Calculated properties

[r2SCAN0] pyrope (Mg₃Al₂Si₃O₁₂), r2SCAN-optimized structure: calculated min. direct gap = 8.39 eV; vs experiment: band gap = 8.7 eV (pyrope, 300 K, normal-incidence specular reflectance)
[PBE+D3] Ba2YCu3O7 (space group Pmmm): E_f = -1.87 eV atom⁻¹; vs experiment: formation enthalpy = -2660 kJ/mol (solution calorimetry)